Calculated properties

KSO3Cl (space group P21/m) by r2SCAN+rVV10 → magnetization M 0.00 μB per atom
LaAgSi (space group P$\bar{6}$2m, hexagonal), (11$\bar{2}$1) slab by RPBE → energy of nitrogen adsorption with the revised Perdew–Burke–Ernzerhof (RPBE) functional -1.01 eV
ScGaTeO$_6$ (space group P312, trigonal) by r²SCAN → volume 11.2 Å3/atom
CdSO4 (space group I-42m) by r²SCAN → E$_{form}$ -1.52 eV/atom; vs lab value: CdSO4 (Pmn21): formation enthalpy = -933.4 kJ/mol (single crystal, 298 K)
ZrCuAu (space group I4mm, tetragonal) by r²SCAN → calculated energy gap 0.00 eV
CaBiHgO$_3$ (space group P$\bar{3}$m1, trigonal) by HSE06 → calculated energy gap 0.27 eV
Rb$_2$ScInO$_4$ (space group C2/m, monoclinic) by r²SCAN → E$_{form}$ -2.31 eV/atom
cesium aluminum molybdate (space group P$\bar{3}$m1, trigonal) by r²SCAN → volume 18.1 Å3/atom; vs lab value: volume = 17.87 Å³/atom (diffraction)
Sr$_2$InTaO$_6$ (space group P2$_1$/c, monoclinic) by r²SCAN → E$_{form}$ -2.98 eV/atom
LaRu$_2$P$_2$ (space group I4/mmm, tetragonal) by r²SCAN → E$_{form}$ -1.16 eV/atom
chalcopyrite copper gallium disulfide by an optimally tuned hybrid (PBE-based) → SR exact-exchange weight from optimal tuning 24.9 %, Wannier spread Ω of the orbital used for tuning 3.65 Å²
YGaS$_2$ (space group R$\bar{3}$m, rhombohedral) by r²SCAN → magnetization M 0.00 μB per atom
half-Heusler MgNiSb (space group F-43m), (100) surface, no spin by r²SCAN → surface energy 1.26 J m⁻²
cesium hydroxide (space group Pnma, orthorhombic) by r²SCAN → magnetization M 0.00 μB per atom
Lu5In3 (space group P63/mcm) by PBE → volume 27.3 Å3/atom
Hg2CdF6 (space group I4/mmm) by r2SCAN+rVV10 → calculated energy gap 1.97 eV
NaCl-type thorium monoselenide, (100) slab by r2SCAN+rVV10 → surface energy 0.95 J m⁻²
20-nm-thick silicon with 5×10²⁰ P atoms/cm³ on a wafer with 1×10¹⁸ B atoms/cm³ following heat treatment at 1250 °C for 0.002 s by VASP (LDA) → drive-in distance 7.54 nm, R_□ 219 Ω/sq, junction steepness 0.981 nm/decade, active dopant concentration at the surface 39.6 10¹⁹ cm⁻³
yttrium oxyiodide (space group R$\bar{3}$m, rhombohedral) by rev-vdW-DF2 → volume 23.4 Å3/atom
Sr$_2$Pd$_6$Tl (space group C2/m, monoclinic), (201) slab by r²SCAN → surface energy 1.00 J m⁻²
Ru$_2$Ga$_2$Al (space group I4/mmm, tetragonal) by r²SCAN → magnetization M 0.00 μB per atom
Cr(III)-doped Rb$_2$LiScF$_6$ pressurized to 2.3 GPa by VASP and PySCF (embedded CASSCF) → ⁴T_2 absorption 1.774 eV, Stokes shift energy of the ⁴T_2 level 0.336 eV, emission photon energy 1.438 eV
Tm$_2$BC$_2$ (space group I4/mmm, tetragonal) by r²SCAN → calculated density 9.08 g/cm3, energy above the convex hull of competing phases 6 meV/atom, total DOS at the Fermi energy 0.38 per eV per atom
strontium cyanamide (space group I4/mcm, tetragonal) by r²SCAN → E$_{form}$ -0.95 eV/atom; vs lab value: SrCN2 (phase not stated): formation enthalpy = -72.5 kcal/mol (298 K)
BaCdOS (space group P63mc) by r2SCAN, with faces that PET-OMat relaxed and DFT didn't → E$_f$ of a 5 nm particle (ML-relaxed slabs, no DFT relaxation) -1.799 eV/atom
NaZnGaF$_6$ (space group Pc, monoclinic) by r²SCAN → magnetization M 0.00 μB per atom
YInS$_2$ (space group R$\bar{3}$m, rhombohedral), interstitial H by r2SCAN+rVV10, against HSE06's band edges → donor depth below E$_c$ 1.05 eV, H$_i$ acceptor level above the VBM 0.46 eV, ionisation energy of the defect's deepest level with respect to the closer band edge 0.46 eV
Tl$_2$Si$_4$O$_9$ (space group P$\bar{3}$, trigonal) by r²SCAN → calculated density 4.39 g/cm3, cohesive energy (E$_{coh}$) 5.78 eV/atom
Al2O3: α-Al2O3 with 2 C, 1 O and 1 Si added, and 3 Al removed, in charge state +1, structure 6e1202 by our DFT code (PBEsol) → energy relative to the starting structure 0.25 eV
LaPtGe$_2$ (space group Immm, orthorhombic) by r²SCAN → magnetization M 0.00 μB per atom
HgSeSO7 (space group Pc) by HSE06+D3 → calculated min. direct gap 3.61 eV, calculated density 4.93 g/cm3
Ba$_3$AlSnF$_5$ (space group P6$_3$mc, hexagonal) by r²SCAN → E$_{form}$ -3.19 eV/atom